Calculated properties

Compound	Symmetry	System	measured	Functional	Remark	Highest zone-center phonon [cm-1]
ScHf4Cu	P4/mmm	-	-	PET-MAD-S 1.6 (machine-learned potential)	without LO-TO splitting	153
SrMgPdGe2 (strontium magnesium palladium germanide)	I-4m2	sheared by +4.5% between the [100] and [001] axes	-	DFT (r2SCAN)	without LO-TO splitting	286
MgScV2N (magnesium scandium vanadium nitride)	P4/mmm	-	-	DFT (PBEsol)	without LO-TO splitting	639
yttrium orthovanadate (YVO4)	P4/nbm	-	YVO4 (I41/amd): highest zone-centre phonon 891 cm⁻¹ (powder, FT-Raman)	DFT (PBEsol)	without LO-TO splitting	798
hR24-tungsten triboride	R-3m	-	-	hybrid DFT (HSE06)	without LO-TO splitting	999
LaSc2In3	P4/mmm	on the lattice of LaY2In3	-	DFT (r2SCAN)	without LO-TO splitting	164
platinum(II) sulfide (PtS)	P42/m	uniaxial strain ∥ [110]: -4.5%, transverse dimensions constant	-	DFT (PBEsol)	without LO-TO splitting	476
Cd3Hg5S6Se2	P3m1	-	-	Stillinger-Weber (force field)	without LO-TO splitting	370
Sn4S2SeTe	C2/m	-	-	PET-OMat-S (machine-learned potential)	without LO-TO splitting	162
Pb2CdI6 (lead cadmium iodide)	P-31m	6 GPa	-	DFT (LDA)	without LO-TO splitting	154
baddeleyite-type titanium dioxide	P21/c	sheared by +4.5% between the [100] and [010] axes	unstrained TiO2 (rutile, P42/mnm): highest zone-centre phonon 826 cm⁻¹ (B2g, highest Raman-active mode)	r²SCAN+D3(BJ)	without LO-TO splitting	812
Hg4LaCd intermetallic	P4/mmm	-	-	DFT (r2SCAN)	without LO-TO splitting	104